Compound; Symmetry; System; Theory; Remark; Result; lab value
Cd3 Ir1 O6; Ia-3; -; r²SCAN; -; "ρ 7.66 g/cc; decomposition energy ΔE_d (compound minus competing phases) 83 meV/atom; crystal binding energy relative to isolated atoms 3.73 eV atom⁻¹"; -
brezinaite (Cr3S4); C2/m; -; r²SCAN; -; volume 17.5 Å³/atom; volume 15.71 Å³/atom (diffraction)
Na1 Pd1 Zn1; I4/mmm; -; r²SCAN; -; "ρ 5.46 g/cc; decomposition energy ΔE_d (compound minus competing phases) 150 meV/atom; crystal binding energy relative to isolated atoms 2.46 eV atom⁻¹; Fermi-level density of states 0.36 per eV per atom"; -
F5 Ge1 I1 Sc1; Cm; -; HSE; -; "calculated direct gap E_g^dir 3.18 eV; calculated E_gap with SO coupling 2.89 eV"; -
monoclinic CrS; -; double counting: following, kelvin: 600; PBEsol+DMFT at 600 K, paramagnetic; -; "calculated paramagnetic-phase band gap from dynamical mean-field theory 0.0 eV; largest persistent on-site moment along one axis in the paramagnetic DMFT solution 3.90 Bohr magnetons; maximum DMFT instantaneous local moment √⟨m_z²⟩ 3.99 Bohr magnetons"; -
B1 Fe1 Mn1; Fddd; -; r²SCAN; -; volume 9.5 Å³/atom; -
TeS2; P212121; (001) surface; r²SCAN+D4; -; IP 5.49 eV; -
Ni1 P2 Se7; C2; -; r²SCAN; -; volume 27.9 Å³/atom; -
Fr4SrCdPo4; I222; -; r²SCAN+rVV10; -; ΔH_f -1.07 eV atom⁻¹; -
Mo1 N2 Ti1; P63/mmc; -; r²SCAN; -; ΔH_f -1.12 eV atom⁻¹; -
Cu1 Fe1 Mn1 O4; P4122; double counting: following, kelvin: 600; r²SCAN+DMFT at 600 K; -; spectral weight on magnetic ions normalised to the total at the poorer edge of the DMFT energy gap, assigned 0 if there is no gap or a broad band sets it 52 %; -
Co4 La2 Mg1; Cmmm; -; r²SCAN; -; ΔH_f 0.16 eV atom⁻¹; -
LiAt; P63/mmc; -; r²SCAN+rVV10; -; bulk elastic modulus 21 GPa; -
Rb2PtCr2Se4; Fmmm; -; HSE; -; calculated direct gap E_g^dir 1.87 eV; -
O4 Re1 Si1; C2/m; -; HSE; -; calculated VBM–CBM gap 1.99 eV; -
Ba3 N4 Zn3; P-1; -; r²SCAN; -; "ρ 5.30 g/cc; decomposition energy ΔE_d (compound minus competing phases) 139 meV/atom; crystal binding energy relative to isolated atoms 3.37 eV atom⁻¹"; -
Ba1 Sb2 Sn2; Pnma; -; r²SCAN+rVV10; -; bulk elastic modulus 37 GPa; -
In8C; Pma2; -; r²SCAN; -; "ρ 6.96 g/cc; crystal binding energy relative to isolated atoms 2.96 eV atom⁻¹; Fermi-level density of states 0.39 per eV per atom"; -
Bi1 Sc3 Te6; Pm; -; a learned potential, on a structure that the potential relaxed and DFT didn't; -; "mean atomic volume of the structure optimised with a machine-learned potential and not with DFT 30.78 Å³/atom; energy of formation ΔE_f from a machine-learned interatomic potential at the geometry optimized with that potential rather than DFT -1.087 eV atom⁻¹; ML-potential decomposition energy (negative if stable, structure relaxed by the potential and not by DFT) 19 meV/atom"; -
Ni3Pa2O8; C2/m; -; a test of r²SCAN+U's magnetic order (no splitting calculated); not an altermagnet; average altermagnetic spin splitting (HSE06) 0.000 eV; -
B2 Be4 W5; I4/mmm; -; r²SCAN; -; volume 11.3 Å³/atom; -
CaC2-type BaC2; -; -; r²SCAN; -; high-frequency dielectric constant ε_∞ (r2SCAN) 3.30; -
Al1 O3 Ru1; C2/c; -; r²SCAN; -; volume 9.7 Å³/atom; -
B20 Ga3 Ti13; Pmmm; -; r²SCAN; -; net spin moment 0.00 μ_B/atom; -
As1 Ca2 Cu1 Ge2; R3m; -; r²SCAN; -; bulk elastic modulus 63 GPa; -
Cr2 Ni1 O6 Zr1; Pc; -; r²SCAN+U; -; volume 10.1 Å³/atom; -
RaAt2; Fm-3m; -; r²SCAN; -; net spin moment 0.00 μ_B/atom; -
Dy1 O6 Os1 Sr2(31-1) surface; C2/m; -; r²SCAN; -; surface energy γ 1.36 J/m^2; -
As4 Hg1 Zn1; Pc; -; r²SCAN+rVV10; -; ΔH_f -0.06 eV atom⁻¹; -
Se4 V3; C2/m; -; r²SCAN+rVV10; -; net spin moment 0.00 μ_B/atom; -
P4 Ru3 Y1; Cmcm; -; r²SCAN+rVV10; -; net spin moment 0.00 μ_B/atom; -
Cd1 Ge2 Mg1 P4; Pc; -; a photovoltaic cell's simulation (drift-diffusion, with HSE06's gap and AMSET on r²SCAN's bands); -; "η_PV (520 nm laser illumination) 43.0 %; FF (laser, λ = 520 nm) 78 %; zero-bias spectral responsivity (SR) at a laser wavelength of 520 nm 381 mA/W; V_oc under 520 nm laser irradiation 1.44 V"; -